Calculated properties

[PBEsol0] MoSTe3W (P3m1, trigonal), (0001) biaxial strain, ε = -2%: calculated minimum direct band gap = 1.678 eV
[DFT (LDA)] Hg2Te3Zn (Imm2, orthorhombic): Hill-averaged shear modulus G_H = 17.97 GPa, Hill Young's modulus E_H = 48.10 GPa, ν_H = 0.338, speed of sound (longitudinal, polycrystalline) = 3.115 km/s, S-wave velocity of the polycrystalline material = 1.540 km/s, elastic Debye temperature θ_D = 163.8 K
[DFT-PBEsol] AlGaN4Sc2 (P4mm, tetragonal): total energy with respect to the P4/mmm-ordered phase = -70.25 meV atom⁻¹
[GW (G₀W₀@PBE)] cubic potassium calcium fluoride: calculated minimum direct band gap = 9.924 eV; vs experiment: KCaF3 (Pnma): band gap = 10.86 eV
[DFT-PBEsol] BaBr2CaF2 (R3m, rhombohedral), in the BaCaF2I2 lattice: average distance from each atom to its closest neighbor = 2.712 Å, d_avg (Br site to first-shell neighbours) = 3.425 Å
[HSE06@PBE] Ba2HfO6Pb (P4/mmm, tetragonal), (001) biaxial strain, ε = -0.75% (remark: doubtful: the step to a band edge, which was taken from another method's bands, may not hold here): calculated band gap = 1.94 eV
[DFT-PBEsol] TaVCN (P3m1), +4.5% biaxial strain in the (10-10) plane, other dimensions held: average distance from each atom to its closest neighbor = 2.166 Å, minimum distance from N to its nearest neighbors = 2.165 Å, distance from N to its farthest first-shell neighbor = 2.273 Å
[DFT-PBEsol] Li2NbSe2 (P-4m2): lowest zone-centre optic mode frequency (negative when imaginary) = 37.80 cm-1
[WC] cubic perovskite magnesium titanate (remark: doubtful: it includes the strain energy of another functional's geometry): formation energy per atom = -2.61 eV per atom; vs experiment: MgTiO3 (R-3): formation enthalpy = -1572 kJ/mol (powder, 298 K, quoted from thermochemical tables)
[SCAN] Sr2RuNbO6 (P4/mmm), -4.5% biaxial strain in the (001) plane (remark: doubtful): net magnetization = 0.12 Bohr magnetons per atom
[PBE0@PBE] 4H-SiC (P63mc), +1.2% biaxial strain in the (0001) plane: calculated band gap = 3.83 eV; vs experiment: unstrained SiC (4H, P63mc): band gap = 3.26 eV (indirect)
[GW (G₀W₀@PBE)] tetragonal lead titanate, +1.2% [001] uniaxial strain: calculated minimum direct band gap = 4.500 eV
[DFT-PBEsol] CaAl2Si2-type As2BaCd2: volume = 26.8 Å^3/atom
[DFT-PBEsol] Bi2NiRu (P-3m1, trigonal), (0001) biaxial strain, ε = -0.8%: density of states within about 0.2 eV of the Fermi energy = 0.698 states/eV per atom
[PET-MAD-S 1.6 (machine-learned potential)] Ga7Te10 (R32, rhombohedral), (0001) biaxial strain, ε = -1%: volume = 31.8 Å^3/atom; vs experiment: unstrained Ga7Te10 (R32): volume = 31.10 Å³/atom (diffraction)
[SevenNet-l3i5 (machine-learned potential)] CuN2RbSc (P-4m2, tetragonal), +1% [100] uniaxial strain: volume = 19.2 Å^3/atom
[PET-OMat-S (machine-learned potential)] ordered AlAs0.5Sb0.5 (P3m1, trigonal): C44 = 27.14 GPa
[PET-OMat-S (machine-learned potential)] Al2ZrO5 (Cmcm), +3% biaxial strain in the (001) plane: volume = 11.8 Å^3/atom
[DFT-PBEsol] GeIn4O8 (C2/m, monoclinic): d_avg (In site to first-shell neighbours) = 2.129 Å
[DFT (LDA)] wurtzite GaN (P63mc): C33 = 412.6 GPa, C44 = 96.34 GPa, ν_H = 0.265, Vickers hardness (empirical model) = 17.11 GPa, speed of sound (longitudinal, polycrystalline) = 7.521 km/s, S-wave velocity of the polycrystalline material = 4.252 km/s; vs experiment: C33 = 390 GPa (wurtzite, 298 K), C44 = 105 GPa (wurtzite), Poisson's ratio = 0.18 (single crystal, 298 K), microindentation hardness = 10.2 GPa (wurtzite), longitudinal speed of sound = 7.8 km/s (from the single-crystal elastic constants), transverse speed of sound = 4.44 km/s (from the single-crystal elastic constants)
[r²SCAN+D3(BJ)] β-Sb2Te3 (C2/m) (remark: doubtful: it includes the strain energy of another functional's geometry): formation energy per atom = -0.07 eV per atom; vs experiment: Sb2Te3 (rhombohedral, R-3m): formation enthalpy = -56.5 kJ/mol (298 K)
[rSCAN] CrHfSb2 (P-3m1, trigonal): net magnetization = 0.00 Bohr magnetons per atom
[optB88-vdW] Pb2TiHfO6 (Pmm2), -3% biaxial strain in the (001) plane: strain-induced change in total energy = 15.64 meV atom⁻¹, mean biaxial stress (tension positive) = -5.106 GPa
[PW91] Ti3Zn (Pm-3m): volume = 16.1 Å^3/atom
[DFT-PBEsol] O6Pb2TaZr (P4/mmm, tetragonal), -2.25% (001) biaxial strain, out-of-plane dimension fixed: density of states within about 0.2 eV of the Fermi energy = 0.414 states/eV per atom, strain-induced change in total energy = 21.97 meV atom⁻¹, mean biaxial stress (tension positive) = -11.56 GPa
[PET-OMat-S+D3(BJ) (machine-learned potential)] MgPb2Se6Zn3 (P31m, trigonal): volume = 27.8 Å^3/atom
[SevenNet-0 (machine-learned potential)] TiTaNbC3 (P3m1): ΔE relative to the P-3m1 ordered structure (33% unlike pairs) = 3.172 meV atom⁻¹
[SevenNet-0 (machine-learned potential)] GeO4Ti (Cmmm, orthorhombic): compression modulus = 191 GPa
[DFT-PBE] mercurous chloride (HgCl) (I41/amd, tetragonal) (remark: doubtful: it relaxed to a cell whose proportions differ from the given one's by over 8%; without LO-TO splitting): highest phonon wavenumber at q = 0 (without LO–TO splitting) = 187 cm-1; vs experiment: HgCl (I4/mmm): highest zone-centre phonon = 270 cm⁻¹ (A1g symmetric Hg-Cl stretch, Raman)
[PBE+D3(BJ)] ordered BiTe0.5Se0.5 (P3m1, trigonal), -1.5% [1-100] uniaxial strain: average transverse strain = 0.501 %
[PW91] MnNiPdPt (Pmmm, orthorhombic): density of states within about 0.2 eV of the Fermi energy = 0.871 states/eV per atom, average v_F = 3.477 10⁵ m/s, spin polarization ratio near the Fermi energy = -21.07 %, maximum local spin moment = 3.856 μB
[DFT-PBE] Dy7Ge12HgMn4 (P4/m, tetragonal): formation energy per atom = -0.56 eV per atom